Computed values

Calculations on Mg3CaSe4 (Cm) with r²SCAN+D4 yield a mean electronic dielectric constant ε_∞ of 4.140 and a directionally averaged long-wavelength refractive index of 2.035.
With DFT-PBEsol, we obtain for SnMgPSb (I212121) a transverse sound velocity v_t of the polycrystalline aggregate of 2.165 km/s and a Debye temperature Θ_D from the average sound velocity of 234.6 K.
With DFT-PBEsol, we obtain for ordered Ba0.5Ca0.5CuZn (P-3m1) a bulk elastic modulus of 43 GPa.
With r²SCAN+D3(BJ)-ATM, we obtain for 2H-ScCuO2 (P63/mmc) (-2% uniaxial strain along [1-100]) a V/N of 12 Å³ per atom. As measured, unstrained ScCuO2 (P63/mmc) has a volume of 12.79 Å³/atom (250 K, diffraction).
With DFT-PBEsol, we obtain for Ga2NAs (P3m1) (-1% biaxial strain parallel to (0001)) an average DOS within approximately ±0.2 eV of the Fermi level of 0.141 states/eV per atom, a polarization-averaged intraband plasma energy of 2.792 eV, a Drude ħω_p (ab-plane component) of 3.086 eV, a free-carrier plasma energy in the c direction of 2.084 eV, a direction-averaged resistivity scaling figure of merit (ρ_0λ) of 38.87 10⁻¹⁶ Ω m² and a basal-plane ρλ of 31.42 10⁻¹⁶ Ω m².
Calculations on RuMnW2 (Fm-3m) with DFT-PBEsol yield a V/N of 14 Å³ per atom.
Calculations on HgTe (F-43m) (-0.5% axial strain in the [110] direction) with B3PW91 (remark: doubtful: the reference from which the result counts may be unsound) yield a strain energy per atom of -1.041 meV/atom.
Calculations on Ca4Bi2O (I4/mmm) (+6.75% shear strain between [001] and [110]) with EV93 yield a calculated band-gap energy of 0.7 eV.